With mBEEF, we obtain for HfTa2Nb2 in C2/m a V/N of 18.1 A^3/atom. With SevenNet-0 (machine-learned potential), we obtain for Co2Ni3Ag in P4/mmm (+1.5% biaxial strain in the (001) plane) a V/N of 12.3 A^3/atom. Calculations on tetragonal Hg1 Li2 Pb1 Te4 in #121 with SOGGA yield a V/N of 32.1 A^3/atom. With MS-B86bl, we obtain for cubic copper(I) nitride (under biaxial strain of +2.4% in the (110) plane) a V/N of 14.1 A^3/atom. Experiment gives unstrained Cu3N (Pm-3m) a volume of 13.87 Å³/atom (diffraction). With r2SCAN+rVV10, we obtain for rhombohedral F6 Fe1 Sr1 in #148 a V/N of 13.8 A^3/atom. Calculations on rhombohedral Cs1 Sc1 Se1 Te1 in #160 with MS-B86bl yield a V/N of 33.8 A^3/atom. With r2SCAN+D4, we obtain for CdCl2 in P-3m1 a V/N of 24.9 A^3/atom. Measurements on CdCl2 (R-3m) find a volume of 24.94 Å³/atom (diffraction). With r²SCAN, we obtain for hexagonal Al1 Sn1 Zn1 in #186 a V/N of 21.3 A^3/atom. Calculations on cubic Cr1 V3 in #225 with LDA yield a V/N of 12.0 A^3/atom. With SevenNet-l3i5 (machine-learned potential), we obtain for monoclinic Br4 Cl2 Hf1 Tl2 in #12 a V/N of 34.0 A^3/atom. With SCAN, we obtain for tetragonal Nb1 Rh1 in #123 (under biaxial strain of +0.8% in the (100) plane) a V/N of 15.6 A^3/atom. Measurements on unstrained Nb1 Rh1 (P4/mmm) find a volume of 15.38 Å³/atom (diffraction). Calculations on trigonal C2 Ta1 V3 Zn2 in #156 with HSE06 yield a V/N of 12.5 A^3/atom. Calculations on tetragonal Br5 Fr2 Nb1 Se1 in #107 with r2SCAN+D3(BJ)-ATM yield a V/N of 35.7 A^3/atom. With rev-vdW-DF2, we obtain for ZnCo2Ga in Fm-3m a V/N of 11.7 A^3/atom. With SG4, we obtain for rhombohedral Hg1 Mg1 S2 in #166 a V/N of 23.8 A^3/atom. With MACE-MPA-0 (machine-learned potential), we obtain for tetragonal Ag1 Ni1 Zn5 in #123 a V/N of 15.4 A^3/atom. With HSE06, we obtain for Ag2ZnSiTe4 in I-4 a V/N of 30.1 A^3/atom. With LDA, we obtain for monoclinic Bi1 Hg1 O1 Se1 in #5 a V/N of 20.9 A^3/atom. With BEEF-vdW, we obtain for cubic Lu1 O6 P1 Sr2 in #225 (input cell with Fm-3m symmetry) a V/N of 12.1 A^3/atom. Calculations on La2CuAuZn4SnGe in Amm2 with PET-OMAD-S (machine-learned potential) yield a V/N of 19.7 A^3/atom. Calculations on alpha-AuO2F6 (P = 3 GPa) with r2SCAN+D3(BJ) yield a V/N of 11.7 A^3/atom. Measurements on AuO2F6 (P-1) at ambient pressure find a volume of 13.06 Å³/atom (diffraction). Calculations on tetragonal Al1 Mo1 Rh1 in #107 with HSEsol yield a V/N of 13.8 A^3/atom. Calculations on cubic lanthanum trialuminide in #221 with optB86b-vdW yield a V/N of 21.9 A^3/atom. Calculations on monoclinic Cu2 Hg1 S1 Se1 Si1 Te2 in #8 with LDA yield a V/N of 23.4 A^3/atom.